DFT results

Q: What does r2SCAN give for Pb₇S₅Se₂ in R3m?
A: The electron band mass is 0.65 mₑ.

Q: What does DD-r2SCANH give for K₂CdZrO₄ in I4̄?
A: The theoretical band gap is 5.81 eV.

Task: estimate the HSE06 result for W₂TiSiC₄ in P3m1.
Answer: theoretical band gap 0.00 eV

Q: What does PBEsol give for La₃CuSnSe₇ in P6₃ (+1.2% biaxial strain in the (0001) plane)?
A: The lowest q = 0 optical phonon frequency ν_opt (minus sign if imaginary) is 43.15 1/cm, the ⟨ε_∞⟩ is 9.711 and the n_∞ (orientational average) is 3.116.

Task: estimate the PBEsol result for MnPt in P4/mmm.
Answer: volume 13.9 Å^3/atom
In experiments on MnPt (P4/mmm), the volume is 14.66 Å³/atom (diffraction).

Q: What does r2SCAN give for HfZr4 in I4/m?
A: The phonon-limited in-plane resistivity ρ_ab at room temperature is 47.33 micro-ohm cm, the ρ_ph(300 K) along c is 48.23 micro-ohm cm, the λ_ep is 1.193 and the electronic MFP λ_e (T = 300 K) is 1.772 nm.

Q: What does r2SCAN give for La₂SbSe in R3̄m?
A: The phonon-limited in-plane resistivity ρ_ab at room temperature is 30.10 micro-ohm cm, the ρ_ph(300 K) along c is 24.14 micro-ohm cm, the λ_ep is 0.278 and the electronic MFP λ_e (T = 300 K) is 8.280 nm.

Q: What does r2SCAN+D3(BJ) give for ordered PtSe₁.₅Te₀.₅ in P3m1 (+2% uniaxial strain along [1-100])?
A: The volume is 21.7 Å^3/atom.

Q: What does r2SCAN give for La₂GeMoO₈ in I4̄ (+2.4% biaxial strain in the (001) plane, other dimensions held) (remark: without LO-TO splitting)?
A: The maximum zone-center phonon frequency (no LO-TO splitting) is 883 1/cm.

Task: estimate the HSE03 result for RbICl₂ in R3̄m.
Answer: volume 35.2 Å^3/atom

Task: estimate the PBEsol result for Pb₆Bi₃IBr₂ in C2/m.
Answer: bulk elastic modulus 34 GPa

Q: What does r2SCAN give for LiInTe2 in P-3m1 (at 6 GPa)?
A: The volume is 24.1 Å^3/atom.

Q: What does HISS give for La₃SbBiAs in C2/c?
A: The volume is 33.7 Å^3/atom.

Task: estimate the PBEsol result for ZrAuIn in F-43m.
Answer: lowest q = 0 optical phonon frequency ν_opt (minus sign if imaginary) 156.3 1/cm

Q: What does HSE06 give for In4AlN5 in Imm2 (-1.2% uniaxial strain along [010])?
A: The volume is 14.2 Å^3/atom.

Q: What does BLYP give for Ni3PdAg in C2/c?
A: The electronic DOS in a window of about ±0.4 eV centered on the Fermi energy is 1.420 states/eV per atom, the near-E_F spin polarization is -56.69 % and the highest spin magnetic moment among all atomic sites is 0.644 μ_B.

Q: What does PBEsol give for Sc₂CAs in P6₃/mmc?
A: The lowest q = 0 optical phonon frequency ν_opt (minus sign if imaginary) is 87.94 1/cm.

Q: What does PBEsol give for ordered Cs₀.₅Rb₀.₅LiZnO₂ in C222?
A: The G_VRH is 25.94 GPa, the E_Hill is 67.17 GPa, the Γ-point frequency of the computational cell's topmost phonon branch is 543.8 1/cm, the excess enthalpy over a mechanical mixture of I4̄m2 RbLiZnO₂ and I4̄m2 CsLiZnO₂ is 1.378 meV atom⁻¹, the VRH Poisson's ratio is 0.295 and the isotropic aggregate V_P is 4.250 km/s.

Task: estimate the TASK result for CuInSiS₄ in I4̄.
Answer: theoretical band gap 2.39 eV

Task: estimate the HSE06 result for MgAgZn2 in I-4m2.
Answer: electronic DOS in a window of about ±0.2 eV centered on the Fermi energy 0.192 states/eV per atom and mean Fermi speed 12.38 10⁵ m/s

Task: estimate the LDA result for CuPt3 in P4/mmm.
Answer: theoretical band gap 0.00 eV

Q: What does PBEsol give for ZrTaP in P6̄2m?
A: The second-order elastic constant C33 is 306.6 GPa, the second-order elastic constant C44 is 129.5 GPa, the VRH Poisson's ratio is 0.281, the isotropic aggregate V_P is 5.681 km/s, the isotropic aggregate V_S is 3.135 km/s and the Debye temperature derived from elastic moduli is 408.4 K.

Task: estimate the PET-OMAD-S (machine-learned potential) result for Sr₂Ge in Fm3̄m.
Answer: G_VRH 12.26 GPa, E_Hill 31.41 GPa, second-order elastic constant C11 53.62 GPa, second-order elastic constant C12 9.07 GPa, second-order elastic constant C44 8.03 GPa and VRH Poisson's ratio 0.281

Q: What does r2SCAN+rVV10 give for CrSe2 in P-3m1?
A: The volume is 20.2 Å^3/atom.

Q: What does TM give for RuCu5 in R32?
A: The theoretical band gap is 0.00 eV.

Q: What does PBEsol give for RbKLiP in P63mc?
A: The second-order elastic constant C11 is 34.18 GPa, the second-order elastic constant C12 is 11.43 GPa, the second-order elastic constant C13 is 6.04 GPa, the second-order elastic constant C33 is 1.80 GPa and the second-order elastic constant C44 is 6.12 GPa.

Q: What does r2SCAN give for CdSb2 in Pna21?
A: The bulk elastic modulus is 38 GPa.

Task: estimate the PET-OMat-S (machine-learned potential) result for In3CrNi2O6 in C2/m.
Answer: G_VRH 50.68 GPa, E_Hill 132.6 GPa, Γ-point frequency of the computational cell's topmost phonon branch 593.6 1/cm, excess enthalpy over a mechanical mixture of R3̄m InCrO₂ and R3̄m InNiO₂ -15.26 meV atom⁻¹, VRH Poisson's ratio 0.309 and isotropic aggregate V_P 5.350 km/s

Task: estimate the r2SCAN0 result for 1T-HfSe2 in P-3m1 (-3.6% biaxial strain in the (0001) plane).
Answer: theoretical band gap 1.45 eV
Measurements on unstrained HfSe2 (P-3m1) find a band gap of 1.1 eV.

Q: What does PBEsol give for BaP₄ in P2₁/c?
A: The lowest q = 0 optical phonon frequency ν_opt (minus sign if imaginary) is -40.93 1/cm.

Q: What does r2SCAN give for ordered ZnTe₀.₈₇₅S₀.₁₂₅ in P3m1?
A: The electron band mass is 0.15 mₑ.

Task: estimate the LDA result for InAl3As2Sb2 in R3m (+1.5% biaxial strain in the (0001) plane).
Answer: theoretical minimum direct band gap 0.453 eV